Formula & Symmetry & System & measured & Theory & Remark & Result \\
\hline
NaMgLaMoO6 & F-43m, no. 216 & - & - & PBE & - & density 5.149 g/cm³; mean distance to the nearest neighbour 2.099 Å; lattice constant a 7.872 Å; mean distance from the Na site to its 12 nearest neighbours 2.784 Å \\
VMo3S6Se2 & Pm, no. 6 & - & - & GFN1-xTB (tight binding) & doubtful: it relaxed to a cell whose proportions differ from the given one's by over 8% & lowest optical phonon at the zone centre (negative if imaginary) 11.95 cm⁻¹ \\
CoSn2Si & Cmce, no. 64 & - & - & PBE & - & largest spin moment on one atom 0.000 μB \\
TaNbC2 & C2/m, no. 12 & -1.6% uniaxial deformation along [001] & - & PBEsol & - & density of states within about 0.2 eV of the Fermi level 0.347 states/eV per atom; energy relative to the unstrained cell 4.652 meV/atom; uniaxial stress, positive in tension -8.097 GPa \\
YPbPS & P4/mmm, no. 123 & (001) in-plane biaxial strain of -1.2% & - & PBE & without LO-TO splitting & top optical phonon 214 cm-1 \\
ceria (CeO2) & - & - & band gap = 3.2 eV (cubic) & PBEsol & - & calculated band gap 1.96 eV \\
manganese arsenide (MnAs) & P63/mmc, no. 194 & - & saturation moment per atom = 1.7 μB (NiAs type, extrapolated to 0 K, magnetization) & r²SCAN & - & net moment 1.53 μB/atom \\
GeBiGa3Te7 & P3m1, no. 156 & (0001) in-plane biaxial strain of -0.75% & - & rVV10 & - & volume 29.9 Å³/atom \\
4H-silicon carbide & - & (0001) in-plane biaxial strain of +1.5%, no out-of-plane cell relaxation & unstrained SiC (4H, P63mc): hole mass = 1 m_e (density-of-states) & revPBE & - & hole mass (harmonic mean over directions) 0.595 m_e; energy relative to the unstrained cell 7.639 meV/atom; mean in-plane stress, positive in tension 8.076 GPa \\
Ba2TiNbS6 & P-3m1, no. 164 & - & - & PBEsol & - & energy of formation -1.65 eV/atom \\
Al4P3N & P-43m, no. 215 & - & - & GFN1-xTB (tight binding) & - & Vickers hardness (empirical estimate) 5.400 GPa; longitudinal speed of sound in a polycrystal 7.221 km/s; transverse speed of sound in a polycrystal 3.921 km/s; elastic Debye temperature 486.6 K \\
alumina (Al2O3) & P3121, no. 152 & - & - & GLLB-SC & doubtful & hole mass (harmonic mean over directions) 5.964 m_e \\
zincblende SiGe & - & (110) in-plane biaxial strain of +2.4% & Si0.5Ge0.5 (diamond-type random alloy, Fd-3m): highest zone-centre phonon = 490 cm⁻¹ (film, 300 K, Raman scattering) & PBE & without LO-TO splitting & top optical phonon 392 cm-1 \\
NiSn4 & Ccce, no. 68 & - & - & WC & - & calculated band gap 0.00 eV \\
GeSi3O8 & Immm, no. 71 & at 6 GPa & - & rigid-ion Morse (force field) & - & volume 8.5 Å³/atom \\
zincblende copper(I) iodide & - & - & band gap = 2.95 eV & GW (G0W0@PBE) & - & calculated smallest direct gap 1.688 eV \\
YInSc4Al2N8 & Cm & - & - & PET-MAD-S 1.6 (machine-learned potential) & - & shear modulus (Hill average) 49.74 GPa; Young's modulus (Hill average) 134.1 GPa; Poisson's ratio (Hill average) 0.348; longitudinal speed of sound in a polycrystal 7.216 km/s; transverse speed of sound in a polycrystal 3.484 km/s; elastic Debye temperature 484.7 K \\
Nb2Se5 & I4/mmm, no. 139 & - & - & SevenNet-0 (machine-learned potential) & - & volume 40.9 Å³/atom \\
Au2Ag3In3 & Pmm2 & -3% uniaxial strain along [100] & - & PBEsol & - & volume 18.6 Å³/atom \\
W2ZrC3 & P-3m1, no. 164 & - & - & PET-MAD-S 1.6 (machine-learned potential) & - & lowest optical phonon at the zone centre (negative if imaginary) 104.0 cm⁻¹ \\
Hf2Ti2C3N & R-3m, no. 166 & - & - & PBEsol & - & lattice constant a 3.148 Å; lattice constant c 30.50 Å; density 9.569 g/cm³; mean distance to the nearest neighbour 2.205 Å; shortest distance from Hf to its first shell of neighbours 2.211 Å; longest distance from Hf to its first shell of neighbours 2.279 Å \\
MnPtNi2 & P2/m, no. 10 & - & - & SevenNet-0 (machine-learned potential) & - & energy of formation -0.13 eV/atom \\
Na2CoSnO4 & C2/m, no. 12 & (001) in-plane biaxial strain of -1% & - & r2SCAN+rVV10 & - & net moment 0.38 μB/atom \\
TiSeTe & P-3m1, no. 164 & (0001) in-plane biaxial strain of +1% & - & PBE+D3(BJ) & - & strain normal to the (0001) plane -0.859 % \\
FeNiO2 & P4/mmm, no. 123 & - & - & PBE & - & lattice constant a 3.051 Å; lattice constant c 4.211 Å; density 6.207 g/cm³; mean distance to the nearest neighbour 2.106 Å; shortest distance from Fe to its first shell of neighbours 2.106 Å; longest distance from Fe to its first shell of neighbours 2.157 Å \\
hcp lanthanum & P63/mmc, no. 194 & hcp (A3) input geometry & La (Fm-3m): volume = 37.30 Å³/atom (diffraction) & WC & - & volume 34.8 Å³/atom \\
PbSi5C6 & P3m1, no. 156 & - & - & PET-MAD-S 1.6 (machine-learned potential) & - & shear modulus (Hill average) 137.5 GPa; Young's modulus (Hill average) 330.7 GPa; elastic constant C11 392.2 GPa; elastic constant C12 98.98 GPa; elastic constant C13 61.99 GPa; elastic constant C33 436.9 GPa \\
Zn6S2Se3Te & Cm, no. 8 & -2.4% uniaxial deformation along [010] & - & Stillinger-Weber (force field) & - & volume 22.6 Å³/atom \\
MgPd3 & Cmmm, no. 65 & -1.2% uniaxial deformation along [001] & - & PBE & doubtful: the average over energy may be far from the value at the Fermi level itself, and can even change the other way & density of states within about 0.2 eV of the Fermi level 0.699 states/eV per atom; mean Fermi velocity 4.148 10⁵ m/s \\
InSc3O6 & Cm, no. 8 & - & - & PET-MAD-S 1.6 (machine-learned potential) & - & volume 12.3 Å³/atom \\
Sr2Bi2O4BrCl & Amm2, no. 38 & (001) in-plane biaxial strain of -2.25% & - & PET-MAD-S 1.6 (machine-learned potential) & - & volume 20.2 Å³/atom \\
Ga3Al3NAs5 & Pmm2 & - & - & GFN1-xTB (tight binding) & - & elastic Debye temperature 303.4 K \\